Calculated properties

compound  symmetry  system  expt.  theory  remark  result
Cs2 K2 P1 Sb3 Zn4  Cm  +1.6% uniaxial strain along [001]  -  HSE06  -  average volume per atom 32.8 Å³/atom
lead thiosilicate  Ama2  -  Pb2SiS4 (P21/c): volume = 24.43 Å³/atom (diffraction)  PBEsol  -  average volume per atom 23.9 Å³/atom
sudovikovite (platinum(IV) selenide)  -  +1% uniaxial strain along [11-20], other dimensions held  PtSe2 (1T, P-3m1): band gap = 0.62 eV (film, bilayer, scanning tunneling spectroscopy)  rev-vdW-DF2  -  theoretical bandgap energy 0.00 eV
Bi1 Rb1 Sn1  P6₃mc  -  -  N12  -  lowest optical phonon frequency at Γ (imaginary shown as negative) 25.05 cm-1
InGa3As3Sb  P3m1  -  -  PBEsol  -  cell length a 4.152 Å; c-axis lattice parameter 13.69 Å; mass density 5.446 g/cc; nearest-neighbor distance averaged over all atoms 2.506 Å
S2 Te4 V3  P3m1  -  -  rev-vdW-DF2  -  average volume per atom 22.5 Å³/atom
Co1 H4 K2 O10 Se2  P-1  on the lattice of K2H4CoS2O10  -  PBEsol  -  strong-absorption onset (α = 10 μm⁻¹) 4.601 eV; R(589 nm) 11.51 %; refractive index at a wavelength of 589 nm 2.015; extinction coefficient k at 589 nm 0.132; refractive index at a wavelength of 193 nm 1.723; extinction coefficient k at 193 nm 0.579
wurtzite gallium(III) arsenide  P6₃mc  +1.8% shear strain between [0001] and [1-100]  -  HSE06+BSE  -  median photon energy of the optical transitions 3.782 eV
Mo1 S7 Te1 W3  P3m1  -  -  PBEsol+SOC  -  theoretical minimum direct energy gap 0.733 eV
Fe9 Ga1 Sc2  P4/mmm  -  -  r2SCAN  doubtful: it includes the strain energy of another functional's geometry  formation energy from the elements 0.05 eV per atom
hexagonal dipalladium silicide  -  -  volume = 13.94 Å³/atom (diffraction)  PBEsol  -  average volume per atom 13.9 Å³/atom
BaZrN2  I-42d  -  -  HSE06  -  electron band mass 0.39 m_0
Ir1 Sb1 U1  F-43m  -  -  PBEsol  -  elastic-constant Debye temperature TD 205.8 K
Al1 In1 Te2  I4/mcm  -  -  PBEsol  -  average volume per atom 28.8 Å³/atom
A15 V₃Au  -  +1% uniaxial strain along [001], other dimensions held  -  PBEsol  -  electronic density of states near the Fermi level (within about 0.2 eV) 1.773 states/eV per atom; E_strain 1.462 meV per atom; σ (uniaxial, tension positive) 3.591 GPa
B4 N1 P2 Sb1  P3m1  -  -  PBEsol  -  average volume per atom 11.7 Å³/atom
Ag2ZnSnSeTe3  Cm  -  -  MACE-MPA-0 (machine-learned potential)  -  formation energy from the elements -0.28 eV per atom
Mo1 Nb7  P4/mmm  +1.5% biaxial strain in the (110) plane, other dimensions held  -  optB86b-vdW  -  electronic density of states near the Fermi level (within about 0.2 eV) 1.378 states/eV per atom
Cu1 F6 Hf1  R-3  -  -  r2SCAN  -  magnetization M 0.12 μB per atom
As1 Ga1 In1 P1  Pmm2  -  -  GLLB-SC  -  theoretical minimum direct energy gap 0.849 eV
C4N5Te3  P-1  -  -  rVV10  -  formation energy from the elements 0.51 eV per atom
Co5 Mn1  Cmmm  -  -  r2SCAN  -  electronic density of states near the Fermi level (within about 0.2 eV) 0.648 states/eV per atom; near-EF spin polarization -52.09 %; largest atomic spin magnetic moment 3.264 Bohr magnetons
MoAl8  I4/mmm  -  -  SevenNet-0 (machine-learned potential)  doubtful: it relaxed to a cell whose proportions differ from the given one's by over 8%  formation energy from the elements -0.19 eV per atom
Al1 La2  Pnma  -  -  r2SCAN  -  formation energy from the elements -0.32 eV per atom